Simulation summary

HSE06 predicts that Hf substituting for Sr in Sr2SnO4 (Cmce) (1 in 8) has a theoretical widest gap in the density of states around E_F of 3.023 eV and a theoretical HOMO-LUMO gap of 3.023 eV. Measurements on undoped Sr2SnO4 (Cmce) find an optical gap of 4.6 eV (roughly, at an unstated temperature, by optical absorption).

PBEsol predicts that the point defect In_{Ca} (site 3 of 3) in breyite (CaSiO₃) (No. 2) (site fraction 1/6) has a theoretical widest gap in the density of states around E_F of 2.452 eV and a theoretical HOMO-LUMO gap of 0.113 eV.

PBEsol+D3 gives the neutral point defect V_{Ga} (site 2 of 3) in triclinic InGa₆P₇ (indium gallium phosphide) (No. 1) (28-atom host supercell) a theoretical widest gap in the density of states around E_F of 1.191 eV and a theoretical HOMO-LUMO gap of 0.000 eV.

PBEsol+D3(BJ) gives triclinic K₂Cu₃Ge₅O₁₄ (No. 2) a theoretical widest gap in the density of states around E_F of 0.323 eV and a theoretical HOMO-LUMO gap of 0.323 eV.

r2SCAN predicts that BaSi2-type SrGe₂ has a theoretical widest gap in the density of states around E_F of 0.634 eV and a theoretical HOMO-LUMO gap of 0.634 eV.

HSE06 gives the neutral point defect Fᵢ in monoclinic ScInCrF₆ (scandium indium chromium fluoride) (No. 5) (27-atom host supercell) a theoretical widest gap in the density of states around E_F of 3.033 eV, a theoretical HOMO-LUMO gap of 3.033 eV, a total magnetic moment per cell of 11 Bohr magnetons and a maximum atom-resolved spin moment of 3.341 Bohr magnetons.

GW (G0W0@r²SCAN) gives BeP2 (C2/c) a theoretical widest gap in the density of states around E_F of 1.558 eV and a theoretical HOMO-LUMO gap of 1.558 eV.

HSE06 gives the point defect Na_{Mg} in layered hexagonal MgMoN₂ (site fraction 1/8) a theoretical widest gap in the density of states around E_F of 0.777 eV and a theoretical HOMO-LUMO gap of 0.000 eV.

rVV10 gives Sc substituting for Cu in CuC2N3 (Cmcm) (16.7% Sc) a theoretical widest gap in the density of states around E_F of 1.048 eV and a theoretical HOMO-LUMO gap of 0.000 eV.

r²SCANh gives F substituting for O (2-fold site) in LiNbO3 (Pm) (1 in 18) a theoretical widest gap in the density of states around E_F of 2.998 eV and a theoretical HOMO-LUMO gap of 0.000 eV. In experiments on undoped LiNbO3 (R3c), the optical gap is 3.78 eV.

PBEsol gives the point defect Ga_{Pb} in trigonal CsAgPbF₆ (cesium silver lead fluoride) (No. 149) (with 16.7% gallium) (remark: doubtful: the moment doesn't fit the electron count, so bands are partly filled on this k-mesh) a theoretical widest gap in the density of states around E_F of 1.025 eV and a theoretical HOMO-LUMO gap of 0.000 eV.

HSE06 gives In2Al2PSb3 (Pm) a theoretical widest gap in the density of states around E_F of 0.273 eV and a theoretical HOMO-LUMO gap of 0.273 eV.

HISS gives monoclinic ordered In₀.₅Ga₁.₅Se₂Te (No. 8) a theoretical widest gap in the density of states around E_F of 1.791 eV and a theoretical HOMO-LUMO gap of 1.791 eV.

PBEsol predicts that the point defect Ir_{Mg} (site 1 of 2) in trigonal Mg₂SiO₄ (No. 164) (site fraction 1/12) has a theoretical widest gap in the density of states around E_F of 2.364 eV and a theoretical HOMO-LUMO gap of 0.000 eV. In the lab, undoped Mg2SiO4 (forsterite, Pnma) shows an optical gap of 7.5 eV (single crystal, onset of absorption, possibly excitonic, band gap may be higher, optical transmission).

r2SCAN gives the point defect Au_{Cd} (site 3 of 4) in triclinic Cd₄Zn₂S₃Te₃ (No. 1) (site fraction 1/8) a theoretical widest gap in the density of states around E_F of 0.533 eV and a theoretical HOMO-LUMO gap of 0.000 eV.

HSE06 gives the neutral point defect V_{Cs} in trigonal Cs₂MgCrH₆ (cesium magnesium chromium hydride) (No. 164) (30-atom host supercell) a theoretical widest gap in the density of states around E_F of 2.629 eV, a theoretical HOMO-LUMO gap of 0.000 eV, a total magnetic moment per cell of 7 Bohr magnetons and a maximum atom-resolved spin moment of 2.405 Bohr magnetons.

HISS predicts that alpha-BeO has a theoretical widest gap in the density of states around E_F of 10.85 eV and a theoretical HOMO-LUMO gap of 10.85 eV. As measured, it has a band gap of 10.4 eV.

GW (G0W0@r²SCAN) predicts that stannite Cu₂ZnSnS₄ has a theoretical widest gap in the density of states around E_F of 0.500 eV and a theoretical HOMO-LUMO gap of 0.500 eV.

DD-RSH-CAM+SOC predicts that Lu substituting for Sc (site 1 of 2) in Sc4In3N7 (R3) (25% Lu) has a theoretical widest gap in the density of states around E_F of 3.150 eV and a theoretical HOMO-LUMO gap of 3.150 eV.

DD-PBE0 predicts that triclinic AgPS₄ (No. 2) has a theoretical widest gap in the density of states around E_F of 1.389 eV and a theoretical HOMO-LUMO gap of 1.389 eV.

HISS gives LiBa4Ta3O12 (Im-3m) a theoretical widest gap in the density of states around E_F of 5.260 eV and a theoretical HOMO-LUMO gap of 5.260 eV.

PBEsol predicts that F substituting for O (next to 1 H and 1 P) in ferroelectric RbH2PO4 (Fdd2) (1 in 16) has a theoretical widest gap in the density of states around E_F of 4.831 eV and a theoretical HOMO-LUMO gap of 0.000 eV.

MVS gives tetragonal YAlO₂S (No. 99) a theoretical widest gap in the density of states around E_F of 4.354 eV and a theoretical HOMO-LUMO gap of 4.354 eV.

HSE06 predicts that the point defect Cd_{In} in rhombohedral ordered In₀.₅Ga₀.₅F₃ (No. 148) (site fraction 1/4) has a theoretical widest gap in the density of states around E_F of 5.790 eV, a theoretical HOMO-LUMO gap of 0.000 eV, a total magnetic moment per cell of 1 Bohr magnetons and a maximum atom-resolved spin moment of 0.177 Bohr magnetons.

HSE06 predicts that orthorhombic Ga₂GeO₅ (No. 58) has a theoretical widest gap in the density of states around E_F of 4.500 eV and a theoretical HOMO-LUMO gap of 4.500 eV.

r2SCAN gives Hg substituting for Ag (5-fold site) in Ag2Mo2O7 (P-1) (1 in 8) (remark: doubtful) a theoretical widest gap in the density of states around E_F of 0.621 eV. Experiment gives undoped Ag2Mo2O7 (P-1) a band gap of 2.63 eV (diffuse reflectance).

HSE06 predicts that the point defect Rh_{Ca} in brownmillerite Ca₂Al₂O₅ (site fraction 1/8) has a theoretical widest gap in the density of states around E_F of 3.559 eV, a theoretical HOMO-LUMO gap of 3.559 eV, a total magnetic moment per cell of 1 Bohr magnetons and a maximum atom-resolved spin moment of 0.665 Bohr magnetons.

HSE06 predicts that monoclinic Ag₂HgGeS₃Se (No. 8) has a theoretical widest gap in the density of states around E_F of 1.063 eV and a theoretical HOMO-LUMO gap of 1.063 eV.

rVV10 gives the point defect S_{Mg} in tetragonal MgC₂ (magnesium carbide) (No. 136) (site fraction 1/16) a theoretical widest gap in the density of states around E_F of 1.816 eV and a theoretical HOMO-LUMO gap of 1.816 eV.

r²SCAN+rVV10 predicts that K3ScV2O8 (P-3m1) has a theoretical widest gap in the density of states around E_F of 3.519 eV and a theoretical HOMO-LUMO gap of 3.519 eV.

HSE06 gives a sheet of Mo3S2Se4 a theoretical widest gap in the density of states around E_F of 2.057 eV and a theoretical HOMO-LUMO gap of 2.057 eV.

DSH gives the point defect S_{O} (5-fold site) in orthorhombic CaTiO₃ (site fraction 1/24) a theoretical widest gap in the density of states around E_F of 4.295 eV and a theoretical HOMO-LUMO gap of 4.295 eV. When undoped CaTiO3 (perovskite, Pnma) is measured, the band gap is 3.5 eV (approximate).